{"formula": "Ag2BaSi2", "sg": "I4/mmm", "case": "+1% biaxial strain parallel to (110)", "xc": "DFT-r2SCAN", "volume [Å³/atom]": 22}
{"formula": "FI2KSn", "sg": "P2_1/m", "case": "-1.5% biaxial strain parallel to (001)", "xc": "rVV10", "volume [Å³/atom]": 32}
{"formula": "Mg5S4Te", "sg": "I-4m2", "xc": "SevenNet-0 (machine-learned potential)", "volume [Å³/atom]": 25}
{"formula": "Ga2Mg", "sg": "P6/mmm", "xc": "vdW-DF3-opt2", "volume [Å³/atom]": 18, "lab value": "Ga2Mg (P63/mmc): volume = 19.01 Å³/atom (diffraction)"}
{"formula": "Ca2CoNiP4Pd2", "sg": "C222", "xc": "optB88-vdW", "volume [Å³/atom]": 16}
{"formula": "Ag2Ca3Mg", "sg": "P4/mmm", "xc": "r²SCAN+SOC", "volume [Å³/atom]": 27}
{"formula": "BrHNa2O", "sg": "P2_1/m", "xc": "DFT (LDA)", "volume [Å³/atom]": 15}
{"formula": "Nb3Zr5", "sg": "P4/mmm", "xc": "DFT-r2SCAN", "volume [Å³/atom]": 21}
{"formula": "PtZn2Cu4", "sg": "I4/mmm", "xc": "DFT-PBEsol", "volume [Å³/atom]": 14}
{"formula": "Cd4SSe3", "sg": "Pmn2_1", "case": "pressurized to 4.5 GPa", "xc": "DFT-PBEsol", "volume [Å³/atom]": 25}
{"formula": "GaTi6Zn", "sg": "Pm-3", "xc": "DFT-r2SCAN", "volume [Å³/atom]": 16}
{"formula": "AuInRhY", "sg": "Pmmm", "xc": "DFT-PBEsol", "volume [Å³/atom]": 19}